Calculated properties

| Formula | Space group | System | Method | Remark | Result | experimental value |
|---|---|---|---|---|---|---|
| monoclinic Mo2CoS4 | C2/m | - | r2SCAN | doubtful: it includes the strain energy of another functional's geometry | ΔEf -0.7 eV/atom | - |
| face-centered cubic Ni | - | (111) surface, 10.0 Å thick film | AM05 | - | work function Φ 4.9 eV | work function = 5.2 eV ((111) face) |
| orthorhombic Sb2SSeI2 | Pmn21 | neutral Sb monovacancy (5-fold site), 24 atoms/cell | PBE+D3(BJ) | - | mean outward NN displacement Δr around the defect -0.558 angstrom; largest atomic shift in the host crystal 2.200 angstrom | - |
| tetragonal TlGaTe2 | I4/mcm | (101) surface, 10.5 Å thick film | PET-OMat-S (machine-learned potential) | - | surface energy per unit area 0.2 J m⁻² | - |
| orthorhombic Ti8C3N | C222 | - | GFN1-xTB (tight binding) | - | atomic volume 13 Å^3/atom | - |
| orthorhombic ordered Zr0.25Ti0.75N | Cmmm | P dopant on a N site (next to 5 Ti and 1 Zr), 1-in-16 replacement | PBE | - | density of states within about 0.4 eV of the Fermi energy 0.431 states/eV per atom | - |
| rhombohedral ordered Zn0.5Cd0.5Se | R3m | neutral Zn monovacancy, 28 atoms/cell | PBEsol | - | calculated largest Eg near the Fermi energy 0.875 eV; calculated HOMO-LUMO energy gap ΔEHL 0.000 eV | undoped Zn0.5Cd0.5Se (alloy, F-43m): band gap = 2.1 eV (experimental value quoted from Adachi's 2009 compilation) |
| tetragonal BaFeCoAs2 | I-4m2 | Mo dopant on a Fe site, 1-in-5 replacement | PBE | doubtful: the average over energy may be far from the value at the Fermi level itself, and can even change the other way | density of states within about 0.4 eV of the Fermi energy 0.690 states/eV per atom | - |
| AlNbN2 | R-3m | (11-20) surface, 5.8 Å film | PBEsol | - | density of states within about 0.2 eV of the Fermi energy 0.463 states/eV per atom | - |
| GeSe | - | Al dopant on a Ge site in a sheet, biaxially strained in plane by +0.75%, doped at 1 in 16 | PBE | doubtful: it includes the strain energy of another functional's geometry | substitution energy E_sub -0.7 eV | - |
| rhombohedral ordered GaAs0.25Sb0.75 | R3m | S dopant on an As site, 1-in-4 replacement | PBE+D3(BJ) | - | density of states within about 0.4 eV of the Fermi energy 0.091 states/eV per atom | - |
| Cd2ZnSTe2 | P3m1 | (11-20) surface, 8.6 Å film | PET-MAD-S 1.6 (machine-learned potential) | - | surface energy per unit area 0.3 J m⁻² | - |